First-principles data

SrCO₃ (strontium carbonate) (R3m, no. 160), -1.5% (112̄0) biaxial strain / HSE06 / cell volume per atom: 13 Å³/atom [measured: unstrained SrCO3 (Pnma): volume = 12.76 Å³/atom (diffraction)]
PbHOBr (P63mc) / HSEsol+SOC / cell volume per atom: 20 Å³/atom